First-principles data

Al4NSb3 in No. 121
functional: hybrid DFT (HSE06)
volume: 22.7 Å³/atom

Mg2TiO4 in No. 55
functional: DFT-PBEsol
volume: 10.2 Å³/atom

hexagonal FeGe, under biaxial strain of +3% in the (10-10) plane
functional: DFT-PBEsol
volume: 14.3 Å³/atom
experiment: unstrained FeGe (P213): volume 12.89 Å³/atom (diffraction)

CaYSbS in No. 160
functional: PET-OMAD-S (machine-learned potential)
volume: 25.6 Å³/atom